First-principles data

At the LDA level, a sheet of ZrSn3S8 [C2/m] (1 layer) shows a calculated smallest direct gap of 1.090 eV.
At the LDA level, a (1 0 0) slab of InAl2PAs2 [I-4m2, no. 119] (8.1 Å slab) shows a calculated smallest direct gap of 1.291 eV.
As measured, InBO3 (R-3c) has a band gap of 5.3 eV (calcite type, powder). According to HSE06@PBE, calcite-type InBO3 [R-3c] has a calculated energy band gap of 4.3 eV.
According to r²SCAN, a Bi substitutional on Te (BiTe) (site 2 of 3) in Be2Zn3Se2Te3 [Cm, no. 8] (1/9 substitution) has a unit cell dimension a of 7.027 Å, a unit-cell parameter b of 4.060 Å, a unit-cell parameter c of 16.96 Å, an avg. dopant–NN distance (4 neighbors) of 2.619 Å and an atomic volume change ΔΩ/Ω0 of 0.180 %.
Experiment gives Sb2Te3 (rhombohedral, R-3m) a formation enthalpy of -56.5 kJ/mol (298 K). According to r2SCAN+D3(BJ), antimony(III) telluride (Sb2Te3) [Pnma, no. 62] (remark: doubtful: it includes the strain energy of another functional's geometry) has an E_form of -0.1 eV/atom.
Measurements on undoped CuBiSCl2 (orthorhombic Cmcm) find a band gap of 1.25 eV (powder, UV-vis-NIR diffuse reflectance). According to r2SCAN+D3(BJ), a Zr substitutional on Bi (ZrBi) in CuBiSCl2 [Cmcm, no. 63] (16.7% Zr substitution) has a calculated width of the largest electronic gap close to EF of 0.396 eV and a calculated HOMO-LUMO energy gap ΔEHL of 0.344 eV.
According to PET-MAD-S 1.6 (machine-learned potential), InAl4P2As3 [R3m, no. 160] (remark: without LO-TO splitting) has a maximum zone-center phonon frequency (no LO-TO splitting) of 442 cm-1.
At the LDA level, a sheet of HfZrSe4 [C2/m, no. 12] (2L) shows a valence band maximum below the vacuum level of 5.8 eV.
According to r2SCAN+D3(BJ), a Zr substitutional on Al (ZrAl) (next to 2 Br, 1 Cl and 1 P) in Al2PCl2Br [P2/m, no. 10] (1/8 substitution) has a calculated width of the largest electronic gap close to EF of 1.113 eV and a calculated HOMO-LUMO energy gap ΔEHL of 0.589 eV.
According to GGA-PBEsol, a Ba substitutional on K (BaK) in cubic Rb2KFeF6 (1/4 substitution) has a unit cell dimension a of 8.923 Å, an avg. dopant–NN distance (6 neighbors) of 2.482 Å and an atomic volume change ΔΩ/Ω0 of 2.397 %.
According to GGA-PBEsol, a neutral vacancy on the Hf sublattice (VHf) in HfZrC2 [R-3m, no. 166] (28-atom supercell) has a density of states within about 0.4 eV of the Fermi energy of 0.297 states/eV per atom.
At the LDA level, a Sb substitutional on Se (SbSe) (site 1 of 2) in Cd3Se2Te [P2_1, no. 4] (1/8 substitution) shows a calculated HOMO-LUMO energy gap ΔEHL of 0.000 eV.